Calculated properties

Crystal, Space group, System, lab value, Theory, Remark, Result
AgZn₄(110) surface, C2/m, 10.5 Å film, -, vdW-DF-cx, doubtful: it includes the strain energy of another functional's geometry, surface energy σ 1.05 J/m²
Na₄GaI₅(100) surface, C2/m, 13.1 Å film, -, MS1, -, valence band maximum below the vacuum level 5.19 eV
SrPbTeO₆, P312, "neutral Te interstitial, 27-atom cell, from the pure elements", -, DFT-LDA, doubtful: it includes the strain energy of another functional's geometry, formation energy E_f 1.58 eV
Sr2TiO3F2, P4/nmm, "V substituting for Ti, 12.5% V", "undoped Sr2TiO3F2 (P4/nmm): band gap = 3.36 eV (powder, 295 K, diffuse reflectance)", HSE06 hybrid DFT, -, computed largest gap near EF 3.033 eV; computed E_gap (HOMO-LUMO) 3.033 eV; total spin magnetic moment of the cell 1 μ_B; maximum site-projected spin moment 0.769 μ_B
Nb₂MoCN₂, P3m1, "neutral C vacancy, 24-atom cell", -, DFT (PBEsol), -, density of states N(E) averaged over approximately EF ± 0.4 eV 0.394 states/eV per atom
InCdTiCl₆(11-20) surface, P312, 9.9 Å film, -, DFT (PBEsol), -, valence band maximum below the vacuum level 4.66 eV
ZnGeO₃(100) surface, Pnma, 10.1 Å film, -, HSE06 hybrid DFT, -, mean nearest-neighbour (NN) spacing 1.870 Å; vertical distance between the film's topmost and bottommost nuclei 9.675 Å; minimum interatomic distance 1.771 Å
SrAu11Cu, P-1, -, -, r2SCAN meta-GGA, -, unit-cell edge length a 5.592 Å; b 7.092 Å; cell length c 7.235 Å